DFT results

Compound	Space group	Case	Method	Remark	Result	observed
monoclinic HfZrO4	#7	neutral native hafnium interstitial (Hf_i), 24 atoms per supercell	GGA-PBE	-	maximum atomic displacement in the host lattice 0.282 Å	-
rock-salt AgCl	Fm-3m	S substituting for Cl, 12.5% S	HSE03	-	calculated largest E_g near the Fermi energy 1.692 eV; calculated energy gap between occupied and unoccupied states 0.000 eV; net spin magnetic moment per cell 0.997 Bohr magnetons; largest on-site spin moment 0.223 Bohr magnetons	undoped AgCl (Fm-3m): band gap = 3.0 eV
triclinic CdHg3Zn2Te6	#1	-	GGA-PBEsol	-	lattice parameter a 4.487 Å; b 7.360 Å; cell parameter along the c axis 11.92 Å	-
NaCl-type ScS(110) surface	-	film thickness 10.9 Å	r²SCAN	-	electron work function 2.86 eV	-
wurtzite CdTe	P63mc	-	HSE06@PBE	-	calculated band gap 1.29 eV	CdTe (P63mc): band gap = 1.47 eV (film, UV-Vis absorption)
monoclinic Pt2AuAg(010) surface	#12	film thickness 8.4 Å	WC	-	average DOS within approximately ±0.2 eV of the Fermi level 0.788 states/eV per atom	-
tetragonal CuIn2S4	#141	manganese substituting for indium (MnIn), 1 out of 8	GGA-PBEsol	-	net spin magnetic moment per cell 2.62 Bohr magnetons; largest on-site spin moment 2.705 Bohr magnetons	-
2H β-GaSe	-	-	HSE	-	calculated largest E_g near the Fermi energy 1.914 eV; calculated energy gap between occupied and unoccupied states 1.914 eV	band gap = 2.0 eV
SnGe3S6Se2	P1	-	GGA-PBEsol	-	bulk modulus K 18 GPa	-
hexagonal W3Mo2N5	#187	-	GGA-PBEsol	-	lattice parameter a 2.841 Å; cell parameter along the c axis 14.31 Å	-
CdCl2	-	S substituting for Cl in a sheet, 1 in 24	r²SCAN	-	substitutional energy 2.70 eV	-
NaSn2As2	R-3m	-	GGA-PBE	-	volume per atom 26.8 Å^3/atom	volume = 25.55 Å³/atom (diffraction)
In3AlN2P2	Cmm2	-	GGA-PBEsol	doubtful	average DOS within approximately ±0.4 eV of the Fermi level 0.082 states/eV per atom	-
rhombohedral AsSbSTe2	#160	isolated sheet, 2-layer-thick film	PBE+D3(BJ)	doubtful	E_vac − E_VBM 4.71 eV	-
orthorhombic LiCl	#71	oxygen substituting for chlorine (OCl), +1.6% biaxial strain in the (110) plane, 1/16 doping	PBE0@PBE	-	calculated largest E_g near the Fermi energy 4.672 eV; calculated energy gap between occupied and unoccupied states 3.527 eV; net spin magnetic moment per cell 1 Bohr magnetons; largest on-site spin moment 0.475 Bohr magnetons	undoped LiCl (NaCl structure, Fm-3m): band gap = 9.4 eV
orthorhombic Sn3GeO8	#47	-	GGA-PBEsol	-	lattice parameter a 3.145 Å; b 6.609 Å; cell parameter along the c axis 6.675 Å	-
HfTi7N4	Amm2	neutral N vacancy (site 1 of 3), 24-atom cell, from the pure elements	r²SCAN	-	defect formation energy 4.60 eV	-
hexagonal RuPt(11-20) surface	#187	film thickness 8.2 Å	GGA-PBEsol	-	average DOS within approximately ±0.2 eV of the Fermi level 1.416 states/eV per atom	-
rhombohedral MgCdTe2	#160	indium substituting for magnesium (InMg), -2% biaxial strain in the (0001) plane (cubic {111}), 1 in 7 substituted	GGA-PBE	doubtful: it includes the strain energy of another functional's geometry	substitutional energy 1.51 eV	-
GaAl2As3	-	thin (100)-oriented layer, around 8 Å thick, {110} surface in the parent cubic setting	revPBE	-	electron affinity 3.99 eV	-
zircon LuVO4	-	neutral vanadium-site vacancy (v_V), 36 atoms per supercell	HSE	-	calculated largest E_g near the Fermi energy 1.423 eV; calculated energy gap between occupied and unoccupied states 0.452 eV; net spin magnetic moment per cell 5 Bohr magnetons; largest on-site spin moment 1.130 Bohr magnetons	undoped LuVO4 (I41/amd): band gap = 3.79 eV (normal-incidence reflectance maximum)
NbWS2Te2	P3m1	-	DFT-LDA	doubtful: the average over energy may be far from the value at the Fermi level itself, and can even change the other way	average DOS within approximately ±0.4 eV of the Fermi level 0.454 states/eV per atom	-
GaAlSb2	Cm	Hg substituting for Al, under -1.5% of biaxial strain in the (11-20) plane, 1 in 8	HSE06+D3(BJ)	-	net spin magnetic moment per cell 1 Bohr magnetons; largest on-site spin moment 0.063 Bohr magnetons	-
2H-WSSe	#186	isolated sheet, 1 monolayer	DFT-LDA	doubtful	E_vac − E_VBM 5.33 eV	-